Computed values

- Fe6CoPd2Ni3 (P4mm): vdW-DF2 calculated band gap 0.00 eV
- CuAlSiTe4 (I-4), -3% biaxial strain in the (001) plane: HSE06 hybrid DFT calculated band gap 1.64 eV
- CoNiAuAgSn4 (Cm): r2SCAN meta-GGA calculated band gap 0.00 eV
- Xe (Fmmm): r²SCAN+D3(BJ) calculated band gap 6.81 eV [experiment: Xe (Fm-3m): optical gap 8.36 eV (n=1 exciton in VUV absorption)]
- V2MoAl (P4_2/mmc), -0.5% uniaxial strain along [110]: DFT (PBEsol) calculated band gap 0.00 eV
- Ga4Al3P3Sb4 (R3m), -1.6% biaxial strain in the (0001) plane: HSE06 hybrid DFT calculated band gap 0.16 eV
- La4GePTe2 (Imma), Imma order with 62% unlike pairs: r²SCAN+SOC calculated band gap 0.00 eV
- HfSiO4 (Cmmm): QSGW calculated band gap 5.05 eV [experiment: HfSiO4 (amorphous): band gap 6.0 eV]
- V5RhIn2 (P-4m2): r2SCAN meta-GGA calculated band gap 0.00 eV
- L12 PtCu3, -1.5% uniaxial strain along [110]: r²SCAN-L calculated band gap 0.00 eV [experiment: unstrained PtCu3 (ordered L1_2, Pm-3m): band gap 0 eV (metallic, no gap)]
- anatase-type SnO2: r²SCAN+SOC calculated band gap 2.16 eV [experiment: SnO2 (tetragonal): band gap 3.6 eV (bulk value)]
- Co2S3 (R-3c): r2SCAN meta-GGA calculated band gap 0.00 eV